Computed values

According to PBE, TiInO<sub>3</sub> (space group #161) has a net moment of 0.14 μB/atom. According to r2SCAN, HfVSe<sub>4</sub> (space group #14) has a net moment of 0.18 μB/atom. In experiments on Co0.5Mn0.5B (alloy, Pnma), the saturation moment per atom is 0.4245 μB (VSM). According to PBE, MnCoB<sub>2</sub> (space group #31) has a net moment of 0.50 μB/atom. At the revPBE level, the (110) surface of CoPt2Cu (space group Pmmm) (8.6 Å film) shows a net moment of 0.65 μB/atom. According to r2SCAN+rVV10, a two-dimensional crystal of 1T-chromium ditelluride (space group #164) (2-layer) has a net moment of 0.87 μB/atom. According to PBE, LaMnFeGe<sub>2</sub> (100) (space group #119) (8.2 Å slab) has a net moment of 0.79 μB/atom. At the PBE level, the (11-20) surface of AuCrO2 (space group R-3m) (6.1 Å film) shows a net moment of 0.75 μB/atom. According to LDA, RhCo (11-20) (space group #187) (7.9 Å slab) has a net moment of 1.18 μB/atom. At the rSCAN level, the (001) surface of MnGe (space group P213) (9.4 Å film) shows a net moment of 1.30 μB/atom. At the LDA level, the (100) surface of Co<sub>2</sub>C (dicobalt carbide) (space group #58) (10.8 Å slab) shows a net moment of 0.18 μB/atom. According to PBE, Ti<sub>2</sub>MnCo (110) (space group #123) (4.2 Å slab) has a net moment of 0.38 μB/atom. According to r2SCAN, scacchite (manganese dichloride) (remark: not the ground state) has a net moment of 1.67 μB/atom. At the PBE level, hexagonal GdH<sub>3</sub>O<sub>3</sub> (0001) (9.1 Å slab) shows a net moment of 1.00 μB/atom. At the PBE level, CoAs (cobalt monoarsenide) (space group #62) shows a net moment of 0.13 μB/atom. According to PBEsol, Mn<sub>9</sub>InGa<sub>2</sub> (space group #189) (remark: doubtful) has a net moment of 0.35 μB/atom. According to LDA, fcc cobalt metal (110) (6.2 Å slab) has a net moment of 1.70 μB/atom.